Simulation summary

Ta2MoS6, sheet; HSE; theoretical bandgap energy 0.00 eV
N₃Sr₃V [Cmcm]; GW (G0W0@HSE06); theoretical bandgap energy 1.95 eV
Co₅Ru₃ [Pmm2]; GGA-PBEsol; theoretical bandgap energy 0.00 eV
Mg₄Pt₂SrY [Amm2], +2% [100] uniaxial strain; HSE03; theoretical bandgap energy 0.00 eV
Pd₂YZn [Pmma], using the YNi₂Zn cell parameters; OFR2; theoretical bandgap energy 0.00 eV
Y4BSeS2 [Imma], Imma order with 62% unlike pairs; HISS; theoretical bandgap energy 0.00 eV
C₂N₄Si [Pn-3m], ε_biax = +3.6% in the (111) plane, all other strains zero; DD-PBE0 (remark: doubtful: the step to a band edge, which was taken from another method's bands, may not hold here); theoretical bandgap energy 7.24 eV
Cd₃Rh₂ [P-3m1]; HSE12s; theoretical bandgap energy 0.00 eV
Cs₃NaSe₄ [Immm], using the Cs₃NaTe₄ cell parameters; B1WC; theoretical bandgap energy 1.70 eV
AlMn₂ [I4/mmm]; HSE; theoretical bandgap energy 0.00 eV
LiFeBr2I2 [C2], -0.75% biaxial strain in the (001) plane; vdW-DF2; theoretical bandgap energy 0.78 eV
CoPd₂Si₄Ti [Pm]; OFR2; theoretical bandgap energy 0.00 eV
Ge₂SeTe₃Zn₂ [P3m1]; r2SCANh; theoretical bandgap energy 0.67 eV
indium selenide bromide [P6₃mc]; GW (G0W0@LDA); theoretical bandgap energy 2.45 eV
Al₂Mg₃P₄ [C2/c]; r2SCAN+rVV10; theoretical bandgap energy 1.65 eV
MoS₄Sn, two-dimensional (2D) nanosheet, biaxial in-plane strain ε = +0.8%; HSE12s; theoretical bandgap energy 0.18 eV
OSmSn [P4/nmm], using the LuSnO cell parameters; HSE12s; theoretical bandgap energy 0.00 eV
GaInS₃ [P6₁], ε_biax = +1% in the (0001) plane; mBJ; theoretical bandgap energy 3.34 eV [experimental value: unstrained GaInS3 (P61): band gap = 2.73 eV (imaging spectroscopic ellipsometry)]
Au₁₂Mg₃W [P4/mmm]; HSE; theoretical bandgap energy 0.00 eV
Al₃Cu₃MoNb [Pmm2], +2.4% [001] uniaxial strain; DFT-LDA; theoretical bandgap energy 0.00 eV
Al₂N₄SnZn [Cm]; r2SCAN+D3(BJ); theoretical bandgap energy 1.79 eV
CuNi₄Pt₃ [I4/mmm]; HSE; theoretical bandgap energy 0.00 eV
Sn4SeS3Te4 [Cm]; TM; theoretical bandgap energy 0.00 eV
Hf₅S₄Se₆ [C2/m]; HSE06+D3(BJ); theoretical bandgap energy 1.33 eV [experimental value: HfS0.8Se1.2 (alloy, CdI2-type layered hexagonal, P-3m1): band gap = 1.54 eV (300 K, optical absorption)]